Calculated properties

Compound	Symmetry	lab value	Method	Result
Cd(NO<sub>3</sub>)Br	P2<sub>1</sub>	-	r2SCAN+rVV10	energy of formation -0.7 eV/atom
ThZrP<sub>2</sub>	R-3m	-	anisotropic Eliashberg theory in PBEsol	superconducting temperature by anisotropic Eliashberg theory 0.1 K
V3AsN	Cmcm	-	DFT-PBE	density 6.69 g/cm³; energy above competing phases 38 meV/atom; cohesive energy 5.64 eV/atom; states at Fermi level 0.96 per eV per atom
Zr<sub>2</sub>Au	I4/mmm	-	DFT (r2SCAN)	mean absorption of a small sphere in water from 700 to 1350 nm 4.4 μm² per μm³; mean absorption of a small sphere in water from 400 to 700 nm 13.5 μm² per μm³
Na<sub>4</sub>Li<sub>2</sub>Te<sub>5</sub>	Imm2	-	DFT (r2SCAN)	energy of formation -0.9 eV/atom
Na<sub>3</sub>Y(BO<sub>3</sub>)<sub>2</sub>	P2<sub>1</sub>2<sub>1</sub>2<sub>1</sub>	Na3Y(BO3)2 (P21/c): volume 12.17 Å³/atom (diffraction)	DFT (r2SCAN)	volume 12 Å³/atom
TlLaO<sub>2</sub>	R-3m	-	DD-r2SCANH with spin-orbit coupling	calculated band gap 3.1 eV
GaPO4	Pnma	GaPO4 (P3121): volume 12.74 Å³/atom (293 K, diffraction)	DFT (r2SCAN)	volume 11 Å³/atom
MgPd<sub>2</sub>Sn	Fm-3m	-	DFT (r2SCAN)	net moment 0.0 μB/atom
NbS<sub>2</sub>Cl<sub>2</sub>	C2/m	-	r2SCAN+rVV10 with independent particles and HSE06's gap, at long wavelengths	long-wave birefringence by independent particles 0.226; long-wave refractive index by independent particles 2.43
Na<sub>3</sub>AlP<sub>2</sub>	Ibam	-	r2SCAN+rVV10 with independent particles and r2SCAN+rVV10's gap	electronic permittivity by independent particles 6.44; spread of the onset of absorption between polarisations 0.18 eV
Li₂UF₅	Cmmm	-	r2SCAN+U	lead of parallel spins over the best other order -8.7 meV per magnetic atom
NaBa2IO6	Fm-3m	-	hybrid DFT (HSE06)	calculated band gap 4.4 eV
YAgO<sub>2</sub>	R-3m	-	DFT (r2SCAN)	density-of-states mass of the electrons 0.70 mₑ; electron mass in the lightest direction 0.39 mₑ; electron mass in the heaviest direction 0.98 mₑ; electrons' distance to the next band at their edge 3.33 eV; density-of-states mass of the holes 8.97 mₑ; hole mass in the lightest direction 1.34 mₑ
SrAc2Te7	Cmmm	-	r2SCAN+rVV10	width of the clear window above the lowest plasmon 0.00 eV; width of the hyperbolic range of photon energy 1.98 eV; chroma C* 43; lightness L* 71; redness a* 16; yellowness b* 40
Ba<sub>2</sub>HfTiO<sub>6</sub>	Fm-3m	BaHf0.5Ti0.5O3 (alloy, amorphous): optical gap 4.6 eV (film, spectroscopic ellipsometry)	hybrid DFT (HSE06)	calculated least direct gap 3.99 eV; calculated band gap with spin-orbit coupling 3.96 eV